First-principles data

Within rVV10, 1T-manganese diselenide (+2.25% (0001) biaxial strain) (remark: without LO-TO splitting) is found to have a highest Γ-point phonon frequency of 259 cm-1.

Within DFT-HSE06, B2FeIrSr (I-4m2) (remark: doubtful; without LO-TO splitting) is found to have a highest Γ-point phonon frequency of 597 cm-1.

VW (Fd-3m) was studied in DFT (LDA) (remark: without LO-TO splitting), where its highest Γ-point phonon frequency equals 297 cm-1.

In3NaP2Te2 (P-4m2) (in the AgIn3P2Te2 lattice) was studied in PET-MAD-S 1.6 (machine-learned potential) (remark: without LO-TO splitting), where its highest Γ-point phonon frequency equals 322 cm-1.

Si2TaZr2 (P4/mbm) was studied in DFT-PBEsol (remark: without LO-TO splitting), where its highest Γ-point phonon frequency equals 440 cm-1.

Within PET-OMat-S (machine-learned potential), Pt3Ru2 (R-3m) (remark: without LO-TO splitting) is found to have a highest Γ-point phonon frequency of 247 cm-1.

Within DFT-r2SCAN, Ir3Ru (Pmmm) (remark: without LO-TO splitting) is found to have a highest Γ-point phonon frequency of 211 cm-1.

SeTaTe3Zr (P3m1) (+1% (0001) biaxial strain) was studied in rVV10 (remark: without LO-TO splitting), where its highest Γ-point phonon frequency equals 234 cm-1.

Within PET-OMAD-S (machine-learned potential), AuRu2Y3 (P4/mmm) (-1.5% strain applied along the [100] axis) (remark: without LO-TO splitting) is found to have a highest Γ-point phonon frequency of 211 cm-1.

Within DFT-HSE06, HgNa2S4Si (I-42m) (-1.5% strain applied along the [110] axis) (remark: without LO-TO splitting) is found to have a highest Γ-point phonon frequency of 540 cm-1.

Li2YBiTe4 (P2/m) was studied in DFT-r2SCAN (remark: without LO-TO splitting), where its highest Γ-point phonon frequency equals 206 cm-1.

ZnN (F-43m) was studied in DFT-HSE06 (remark: without LO-TO splitting), where its highest Γ-point phonon frequency equals 380 cm-1.

MgHgTe2 (Pmn21) (at 4 GPa) was studied in PET-MAD-S 1.6 (machine-learned potential) (remark: without LO-TO splitting), where its highest Γ-point phonon frequency equals 299 cm-1.

L10 AuCu (P4/mmm) (+2% uniaxial strain along [100], other dimensions held) was studied in DFT-r2SCAN (remark: without LO-TO splitting), where its highest Γ-point phonon frequency equals 181 cm-1.

CsNa2RbS2 (P4mm) was studied in DFT-PBEsol (remark: without LO-TO splitting), where its highest Γ-point phonon frequency equals 228 cm-1.

Al2GaV3Zn6 (C2/m) (at 4 GPa) was studied in DFT-PBEsol (remark: without LO-TO splitting), where its highest Γ-point phonon frequency equals 371 cm-1.

Within PET-OMat-S (machine-learned potential), FePt2V (P4/mmm) (remark: without LO-TO splitting) is found to have a highest Γ-point phonon frequency of 207 cm-1.

delafossite cuprous ferrite was studied in DFT-PBEsol (remark: doubtful: it relaxed to a cell whose proportions differ from the given one's by over 8%; without LO-TO splitting), where its highest Γ-point phonon frequency equals 680 cm-1. Experiment gives it a highest zone-centre phonon of 692 cm⁻¹ (delafossite 3R rhombohedral, single crystal, 300 K, polarized micro-Raman).

Within DFT-PBEsol, BiCa2CdSb (Cmc21) (remark: without LO-TO splitting) is found to have a highest Γ-point phonon frequency of 228 cm-1.

Ba2LuO6P (Fm-3m) was studied in DFT-HSE06 (remark: without LO-TO splitting), where its highest Γ-point phonon frequency equals 780 cm-1.

Within PET-OMat-S+D3(BJ) (machine-learned potential), Br2NbTe2 (P-1) (+3% (001) biaxial strain) (remark: without LO-TO splitting) is found to have a highest Γ-point phonon frequency of 251 cm-1.

Within DFT-r2SCAN, HfLa2O6Zn (R-3) (remark: without LO-TO splitting) is found to have a highest Γ-point phonon frequency of 714 cm-1.

Cu2MgSe2 (P-3m1) was studied in SevenNet-0 (machine-learned potential) (remark: without LO-TO splitting), where its highest Γ-point phonon frequency equals 220 cm-1.

Hg3PbTe5Zn (R3m) was studied in DFT-PBEsol (remark: without LO-TO splitting), where its highest Γ-point phonon frequency equals 171 cm-1.